Calculated properties

crystal & space group & system & method & remark & result & experiment \\
\hline
InGaAl2P4 & #160 & - & DFT-HSE06 & - & calculated energy band gap 1.92 eV & - \\
Cd$_{2}$CuC$_{10}$N$_{4}$O$_{8}$H$_{14}$Cl$_{4}$ & P$\bar{1}$ & - & DFT-PBEsol & - & volume 12.3 Å3/atom & volume 12.39 Å³/atom (190 K, diffraction) \\
Mo$_{2}$Re$_{2}$S$_{3}$Te$_{5}$ & P3m1 & at 1 GPa & DFT-r2SCAN & - & net spin moment 0.08 Bohr magnetons per atom & - \\
Nb$_{2}$WVO$_{8}$ & Cmmm & - & DFT-HSE06 & not the ground state; doubtful: the result may have an error that comes from the set-up or the analysis & highest spin magnetic moment among all atomic sites 1.585 μ_B & - \\
Pd$_{6}$Au$_{5}$Ag & P2/m & - & rev-vdW-DF2 & - & calculated energy band gap 0.00 eV & - \\
LiMnAs & P4/nmm & +0.5% biaxial strain in the (100) plane & DFT (LDA) & - & highest spin magnetic moment among all atomic sites 3.527 μ_B & unstrained LiMnAs (tetragonal, antiferromagnetic, P4/nmm): ordered moment 3.72 μB (for Mn, 1.6 K, neutron powder diffraction) \\
Hf$_{4}$Zr$_{2}$InBi$_{2}$ & Amm2 & - & MACE-MPA-0 (machine-learned potential) & - & bulk modulus B$_{0}$ 104 GPa & - \\
WO3 & Pbcn & at 12 GPa & DFT-PBEsol & - & volume 11.7 Å3/atom & WO3 (P21/c) at ambient pressure: volume 13.22 Å³/atom (diffraction) \\
NbSn2Se3S3 & R3 & - & HSE06+D3(BJ) & doubtful: it includes the strain energy of another functional's geometry & E$_{form}$ -0.62 eV/atom & - \\
Ga$_{7}$N$_{3}$As$_{3}$Sb & Imm2 & +1% uniaxial strain along [100] & DFT-HSE06 & - & calculated energy band gap 0.00 eV & - \\
AgAlSe$_{2}$ & P$\bar{4}$m2 & +3% biaxial strain in the (001) plane, other dimensions held & DFT-HSE06 & - & calculated energy band gap 1.61 eV & unstrained AgAlSe2 (chalcopyrite, I-42d): band gap 2.55 eV \\
MgCu$_{4}$P$_{2}$ & R$\bar{3}$m & - & BEEF-vdW & doubtful: it includes the strain energy of another functional's geometry & E$_{form}$ -0.14 eV/atom & - \\
Ir$_{2}$PtNi & Pmm2 & - & DFT-PBEsol & - & lowest ω$_{opt}$(Γ) (< 0 if imaginary) 96.88 1/cm & - \\
CaNi$_{2}$Pd$_{2}$Al$_{6}$ & Amm2 & - & PET-OMat-S (machine-learned potential) & - & G$_{H}$ 42.03 GPa; polycrystalline Young's modulus (Hill) 111.6 GPa; Voigt-Reuss-Hill Poisson ratio ν$_{VRH}$ 0.327; aggregate compressional wave velocity V$_{P}$ 5.701 km s⁻¹; transverse sound velocity v$_{t}$ of the polycrystalline aggregate 2.889 km s⁻¹; Debye temperature Θ$_{D}$ from the average sound velocity 383.0 K & - \\
HfZrTaSe$_{6}$ & P3m1 & -0.5% biaxial strain in the (0001) plane & r²SCAN+D3(BJ) & - & calculated energy band gap 0.00 eV & - \\
Be1 Hg1 Se5 Zn3 & C2 & ordering with C2 symmetry, 50% of pairs unlike & DFT-HSE06 & - & E − E(Imm2 order, 40% unlike pairs) -0.993 meV per atom & - \\
RhCo5 & P-62m & - & HSE12 & doubtful: it relaxed to a cell whose proportions differ from the given one's by over 8% & volume 12.9 Å3/atom & - \\
Nb$_{6}$Cr$_{2}$Sn & Imm2 & -1.5% biaxial strain in the (001) plane & DFT-PBEsol & - & volume 16.2 Å3/atom & - \\
BaCaAl$_{4}$O$_{8}$ & Pm & -0.75% biaxial strain in the (100) plane & WC & - & calculated energy band gap 4.32 eV & - \\
FePd$_{3}$Ni$_{4}$ & I4/mmm & - & DFT-PBEsol & without LO-TO splitting & highest Γ-point phonon frequency 270 1/cm & - \\
C10H10Cl2CdN6O2 & P-1 & +2.4% biaxial strain in the (001) plane, other dimensions held & HSE06+D3 & - & calculated minimum direct band gap 3.982 eV & - \\
Mg$_{2}$InSbN$_{4}$ & Pmn2$_{1}$ & - & DD-RSH-CAM & - & calculated energy band gap 2.56 eV & - \\
EuCo$_{4}$P$_{3}$ & P4/mmm & on the lattice of EuCu4P3 & DFT-HSE06 & - & electronic DOS in a window of about ±0.2 eV centered on the Fermi energy 0.247 states/eV per atom; spin polarization near E$_{F}$ 6.94 %; highest spin magnetic moment among all atomic sites 6.863 μ_B & - \\
PdCoNiAuIn6 & Pm & +3% biaxial strain in the (001) plane & DFT-PBEsol & - & volume 19.6 Å3/atom & - \\
Ni2Ge & P63/mmc & - & MS2 & - & electronic DOS in a window of about ±0.2 eV centered on the Fermi energy 0.605 states/eV per atom & - \\
Co$_{3}$Al$_{4}$ & I4/mmm & +0.75% biaxial strain in the (001) plane & DFT-r2SCAN & doubtful & volume 12.6 Å3/atom & - \\
AgHF$_{2}$ & P6$_{3}$/mmc & +2.4% biaxial strain in the (0001) plane, other dimensions held & DFT-PBEsol & - & average electron effective mass 0.56 m0 & - \\
Lu$_{2}$ScAuO$_{6}$ & P$\bar{1}$ & on the lattice of Lu2ScCuO6 & DFT-HSE06 & - & strong-absorption onset (α = 10 μm⁻¹) 4.322 eV; reflectivity at 589 nm 13.94 %; n at 589 nm 2.192; extinction coefficient at 589 nm 0.000; n at 193 nm 2.400; extinction coefficient at 193 nm 0.373 & - \\
ordered In$_{0.5}$Ga$_{0.5}$Bi & Ama2 & - & MACE-MPA-0 (machine-learned potential) & - & G$_{H}$ 12.23 GPa; polycrystalline Young's modulus (Hill) 32.74 GPa; maximum phonon frequency at Γ (simulation cell) 164.9 1/cm; E − E(I$\bar{4}$2d ordering) 4.207 meV per atom; Voigt-Reuss-Hill Poisson ratio ν$_{VRH}$ 0.338; aggregate compressional wave velocity V$_{P}$ 2.674 km s⁻¹ & - \\
ZrTeFI & R3m & on the lattice of ZrTeHI & HISS & - & calculated energy band gap 0.99 eV & - \\
ordered GaP$_{0.2}$As$_{0.8}$ & Imm2 & - & optB88-vdW & - & calculated energy band gap 0.16 eV & GaP0.2As0.8 (alloy, F-43m): band gap 1.62 eV (300 K) \\
CoNiIn$_{12}$ & I4/mmm & +1.5% biaxial strain in the (110) plane & MGGAC & - & electronic DOS in a window of about ±0.4 eV centered on the Fermi energy 0.550 states/eV per atom & - \\